DFT results

r2SCAN gives Ti$_3$Nb$_3$B$_4$ (Amm2) a nearest neighbours (B–B) of 1.80 Å, a nearest neighbours (Ti–B) of 2.41 Å and a nearest neighbours (Nb–B) of 2.42 Å. r2SCAN predicts that Li$_4$Cu$_2$GaGe (P$\bar{4}$m2) has an electrons per atom (filled shells, Ge 4s) of 1.6, a band centre from the Fermi level (filled shells, Ge 4s) of -8.61 eV, an electrons per atom (filled shells, Ge 4p) of 3.8 and a band centre from the Fermi level (filled shells, Ge 4p) of -2.59 eV. r2SCAN predicts that CaZn$_4$Ge$_2$ (P2/m) has an electrons per atom (filled shells, Zn 3d) of 10, a band centre from the Fermi level (filled shells, Zn 3d) of -7.99 eV, an electrons per atom (filled shells, Ge 4s) of 1.7, a band centre from the Fermi level (filled shells, Ge 4s) of -8.95 eV, an electrons per atom (filled shells, Ge 4p) of 3.9 and a band centre from the Fermi level (filled shells, Ge 4p) of -3.37 eV. r2SCAN gives Sr$_3$ZrF$_{10}$ (Cmcm) a mean Bader charge (Sr) of 1.74 e, a mean Bader charge (Zr) of 2.88 e and a mean Bader charge (F) of -0.81 e. r2SCAN gives V$_4$WFe$_5$ (P4/mmm) a mean interband ε2 from 800 to 2500 nm of 36. r2SCAN predicts that ScCoSb (F-43m) has a nearest neighbours (Co–Sb) of 2.64 Å and a nearest neighbours (Sc–Co) of 2.64 Å. r2SCAN predicts that Mg5PdIn6 (Immm) has a states at the Fermi level of 0.37 per eV per atom. r²SCAN+U gives Ba$_2$NiUO$_6$ (Fm$\bar{3}$m) a Curie Weiss temperature of 29 K. r2SCAN gives YNi2 (Fd-3m) a volume of 15.1 Å³/atom. Measurements on it find a volume of 15.43 Å³/atom (diffraction). r2SCAN predicts that Sc$_4$MgRhCu$_2$ (R$\bar{3}$m) (remark: metallic, and in good metals electrons carry most of the heat) has a bulk over shear modulus of 2.68, a longitudinal sound speed of 5.13 km/s, a transverse sound speed of 2.56 km/s, a mean sound speed of 2.87 km/s, a Debye temperature of 325 K and a minimum lattice thermal conductivity of 0.82 W/(m K). r2SCAN predicts that CaCu(CO$_3$)$_2$ (P$\bar{1}$) has a bulk modulus of 83 GPa. r2SCAN predicts that Mg$_6$PdSn$_2$ (P$\bar{6}$2m) has a volume of 21.3 Å³/atom. r²SCAN+rVV10 gives LaGaTe2 (P21/m) an electrons per atom (filled shells, Te 5s) of 1.7, a band centre from the valence band top (filled shells, Te 5s) of -10.73 eV, an electrons per atom (filled shells, Te 5p) of 4.4 and a band centre from the valence band top (filled shells, Te 5p) of -2.21 eV. r2SCAN gives Sc$_2$MgFeC (P4/mmm) an interband ε2 (3 eV) of 11 and an interband ε2 (5 eV) of 6.1. r2SCAN gives Tm8CoIn3 (P63mc) a states at the Fermi level of 0.11 per eV per atom. r2SCAN predicts that Ti$_4$CoAg (P4/mmm) has an energy of formation of -0.16 eV/atom. r²SCAN+rVV10 predicts that ordered Cs$_{0.5}$K$_{0.5}$YbBi (P4mm) has a mean electron mass of 0.57 m_e. r²SCAN+rVV10 gives Fr2AgAlI6 (Fm-3m) a distance to the next valence band of 0.00 eV. r2SCAN gives Y$_4$PdAg (F$\bar{4}$3m) an interband ε2 (0.5 eV) of 71, an interband ε2 (0.75 eV) of 39, an interband ε2 (1 eV) of 29, an interband ε2 (1.25 eV) of 26, an interband ε2 (1.5 eV) of 23 and an interband ε2 (2 eV) of 20. r2SCAN predicts that BaYNiS$_3$ (Cmcm) has a bulk modulus of 58 GPa. r2SCAN gives recoil-free γ-ray resonance absorption by iridium-193 in Sc$_3$Ir$_2$In (P4/mmm) an isomer shift against Ir metal (Ir) of 1.39 mm/s. r2SCAN predicts that YScZr$_2$Sb$_2$ (I4mm) has a nearest neighbours (Zr–Zr) of 2.99 Å, a nearest neighbours (Y–Sb) of 3.04 Å and a nearest neighbours (Sc–Sb) of 3.05 Å. r2SCAN predicts that Ca$_4$Zn (I4/mmm) has a reflectance (450 nm) of 50 %, a reflectance (550 nm) of 71 %, a reflectance (633 nm) of 77 % and a reflectance (650 nm) of 77 %. r2SCAN gives Co$_2$Pt$_3$Cu (P4/mmm) an electrons per atom (filled shells, Co 3d) of 7.6, a band centre from the Fermi level (filled shells, Co 3d) of -2.75 eV, an electrons per atom (filled shells, Pt 5d) of 9.0, a band centre from the Fermi level (filled shells, Pt 5d) of -3.59 eV, an electrons per atom (filled shells, Cu 3d) of 9.7 and a band centre from the Fermi level (filled shells, Cu 3d) of -2.46 eV.